perovskite KZnF3 in Pm-3m by r2SCANh => volume 13.2 Å³/atom; vs expt.: volume = 13.29 Å³/atom (diffraction)
cubic AlSb by revPBE => electronic permittivity 11.9; vs expt.: electronic permittivity = 10.2 (optical dielectric constant)
LiBaB9O15 in No. 167 by vdW-DF2 => lattice constant a 11.204 Å, lattice constant c 17.184 Å; vs expt.: a = 10.964, c = 17.033 Å (293 K, diffraction)
sinoite (Si2ON2) by PBE => isotropic shear modulus 93.8 GPa, isotropic Young's modulus 227 GPa, isotropic Poisson's ratio 0.211, elastic constant C11 304 GPa, elastic constant C12 79.7 GPa, elastic constant C13 51.5 GPa; vs expt.: shear modulus = 92 GPa (ceramic, hot-pressed), Young's modulus = 222 GPa (ceramic, hot pressed with 5 wt% MgO, 99% dense), Poisson's ratio = 0.2 (ceramic, extrapolated to zero porosity, MgO additive, ultrasonic phase comparison)
hexagonal perovskite Ba5Nb4O15 by BLYP => volume 15.3 Å³/atom; vs expt.: volume = 14.28 Å³/atom (298 K, diffraction)
Cr5Ge3 in I4/mcm by optB86b-vdW => spin moment of Cr 0.82 μB
Bi2O2Se in No. 139 by vdW-DF2 => formation energy -1.05 eV/atom; vs expt.: formation enthalpy = -437.7 kJ/mol (298 K, temperature dependence of measured decomposition pressure)
alpha-CaSiN2 by r2SCAN => calculated band gap 4.00 eV; vs expt.: optical gap = 4.16 eV (orthorhombic, powder, diffuse reflection spectrum)
NaLuS2 in No. 166 by LAK => volume 21.8 Å³/atom; vs expt.: volume = 21.69 Å³/atom (300 K, diffraction)
rutile CrO2 in P42/mnm by HSE06 => Debye temperature 830 K
hexagonal TbInO3 in No. 185 by SCAN => formation energy -2.86 eV/atom
Ba2YCu4O8 in Cmmm by HSE06 => calculated band gap 1.09 eV
marcasite-type OsSb2 by rVV10 => lattice constant a 6.074 Å, lattice constant b 6.844 Å, lattice constant c 3.299 Å; vs expt.: a = 5.912, c = 3.196 Å (on the paper's own axes)
CdMoTeO6 in P-421m, on the r2SCAN+rVV10 structure by evGW0 => calculated least direct gap 5.33 eV; vs expt.: band gap = 3.59 eV (tetragonal)
Cs3Bi2I6Cl3 in No. 164 by r2SCAN => volume 43.6 Å³/atom
cubic TaN by SCAN => lattice constant a 4.378 Å; vs expt.: a = 4.323 Å (cubic, powder)